{"formula": "Ge6SSe4Te", "sg": "No. 8", "xc": "vdW-DF-cx", "remark": "doubtful: the gap is so narrow that the bands may be inverted", "mean electron mass [electron masses]": 0.26}
{"formula": "PdPt2Co", "sg": "No. 123", "xc": "EAM (force field)", "remark": "without LO-TO splitting", "top optical phonon [cm⁻¹]": 242}
{"formula": "YRbO2", "sg": "No. 166", "case": "sheared by +2.25% between the [11-20] and [1-100] axes", "xc": "HSE06@PBE", "calculated band gap [eV]": 5.27}
{"formula": "ordered Hf0.5Ti0.5S1.5Se0.5", "sg": "No. 8", "xc": "r²SCAN+rVV10", "remark": "doubtful: it includes the strain energy of another functional's geometry", "energy of formation [eV per atom]": -1.65}
{"formula": "ordered Ga0.25Al0.75P0.75As0.25", "sg": "No. 156", "xc": "HSE06", "calculated smallest direct gap [eV]": 2.454, "shear modulus (Hill average) [GPa]": 49.78, "Young's modulus (Hill average) [GPa]": 125.0, "elastic constant C11 [GPa]": 158.5, "elastic constant C12 [GPa]": 55.92, "elastic constant C13 [GPa]": 39.55}
{"formula": "Ni4Y3Ge4", "sg": "No. 71", "xc": "vdW-DF-cx", "density of states within about 0.4 eV of the Fermi level [states/eV per atom]": 0.615}
{"formula": "CuNaSe", "sg": "No. 194", "xc": "WC", "bulk modulus [GPa]": 44}
{"formula": "ordered Mg0.2Zn0.8Se0.8Te0.2", "sg": "No. 44", "xc": "LC-ωPBE", "remark": "doubtful: the k-mesh, or the interpolation on it, may be too coarse", "calculated smallest direct gap [eV]": 7.970}
{"formula": "Ni2TaHg", "sg": "No. 123", "xc": "SevenNet-l3i5 (machine-learned potential)", "energy of formation [eV per atom]": -0.07}
{"formula": "Al3Ni2Mn", "sg": "No. 123", "xc": "WC", "density of states within about 0.4 eV of the Fermi level [states/eV per atom]": 0.460, "largest spin moment on one atom [μB]": 2.251}
{"formula": "chalcopyrite copper aluminum ditelluride", "case": "+1.5% isotropic strain within the (001) plane", "xc": "BLYP", "calculated smallest direct gap [eV]": 1.232, "measured": "unstrained CuAlTe2 (I-42d): band gap 2.18 eV (single crystal, 80 K, absorption edge from transmission and reflection)"}
{"formula": "Ni4IrCu2", "sg": "C2/m", "xc": "PBEsol", "energy of formation [eV per atom]": 0.03}
{"formula": "BiAuEu", "sg": "No. 194", "case": "at the lattice parameters of EuCuBi", "xc": "PBEsol", "net moment [μB per atom]": 2.33}
{"formula": "PtN2O2", "sg": "No. 166", "case": "+2.4% strain along the [1-100] axis, no transverse cell relaxation", "xc": "HSE06+D3(BJ)", "calculated smallest direct gap [eV]": 3.699, "median energy of the optical transitions [eV]": 6.918}
{"formula": "AlBa3O4F", "sg": "No. 140", "case": "at the lattice parameters of Sr3AlO4F", "xc": "HSE06", "calculated band gap [eV]": 5.85}
{"formula": "PtPd2Au", "sg": "P4/mmm", "xc": "WC", "density of states within about 0.2 eV of the Fermi level [states/eV per atom]": 1.531, "mean Fermi velocity [10⁵ m/s]": 2.655}
{"formula": "InKCs2H4", "sg": "No. 8", "xc": "r2SCAN", "hole mass (harmonic mean over directions) [m_e]": 0.493}
{"formula": "W5V7", "sg": "No. 65", "case": "at the lattice parameters of Ta7W5", "xc": "r2SCAN", "mean distance to the nearest neighbour [Å]": 2.797, "mean distance from the V site to its first shell of neighbours [Å]": 2.983}
{"formula": "Ga4Mn3PdY2", "sg": "No. 115", "xc": "PET-OMat-S (machine-learned potential)", "remark": "doubtful: it relaxed to a cell whose proportions differ from the given one's by over 8%", "bulk modulus [GPa]": 58}
{"formula": "Pd6CrW", "sg": "No. 25", "xc": "r2SCAN", "density of states within about 0.4 eV of the Fermi level [states/eV per atom]": 0.744, "largest spin moment on one atom [μB]": 3.503}
{"formula": "CoYKCl6", "sg": "No. 149", "xc": "HSE06", "largest spin moment on one atom [μB]": 2.636}
{"formula": "BaCa2Cu2In2", "sg": "R-3m", "xc": "MACE-MPA-0 (machine-learned potential)", "remark": "doubtful: it relaxed to a cell whose proportions differ from the given one's by over 8%", "elastic constant C44 [GPa]": 19.13, "Poisson's ratio (Hill average)": 0.275, "longitudinal speed of sound in a polycrystal [km/s]": 3.406, "transverse speed of sound in a polycrystal [km/s]": 1.897, "elastic Debye temperature [K]": 204.2}
{"formula": "IrNi5", "sg": "P-62m", "case": "at 8 GPa", "xc": "HSEsol", "calculated band gap [eV]": 0.00}
{"formula": "FeMn", "sg": "No. 187", "case": "P-6m2 configuration, 64% heteroatomic pairs", "xc": "r2SCAN", "volume [Å³ per atom]": 13.5}
{"formula": "InCdPdPt", "sg": "No. 47", "xc": "optPBE-vdW", "density of states within about 0.2 eV of the Fermi level [states/eV per atom]": 0.411}
{"formula": "Ga2In2BSb5", "sg": "No. 160", "xc": "PET-OMAD-S (machine-learned potential)", "shear modulus (Hill average) [GPa]": 21.87, "Young's modulus (Hill average) [GPa]": 57.10, "elastic constant C11 [GPa]": 75.59, "elastic constant C12 [GPa]": 31.67, "elastic constant C13 [GPa]": 31.68, "elastic constant C33 [GPa]": 104.1}
{"formula": "Ag2SrGeS3Se", "sg": "No. 4", "xc": "PBEsol", "energy relative to the P1 order [meV/atom]": -0.634}
{"formula": "InTiTe2", "sg": "P4/mmm", "xc": "SevenNet-0 (machine-learned potential)", "bulk modulus [GPa]": 51}
{"formula": "C11H20N2O3", "sg": "No. 1", "xc": "MS1", "calculated band gap [eV]": 5.31}
{"formula": "cubic K2TeBr6", "sg": "Fm-3m", "case": "-2% uniaxial strain along [001]", "xc": "r2SCAN", "mean electron mass [electron masses]": 0.39}
{"formula": "CoRh2", "sg": "No. 12", "xc": "PBEsol+DMFT", "largest lasting moment of a d shell in the paramagnet [μB]": 0.954, "largest instantaneous moment of a d shell [μB]": 1.730, "mass enhancement of the quasiparticles": 1.883}
{"formula": "ZnLiNaSe2", "sg": "No. 156", "xc": "TPSSh", "calculated band gap [eV]": 2.02}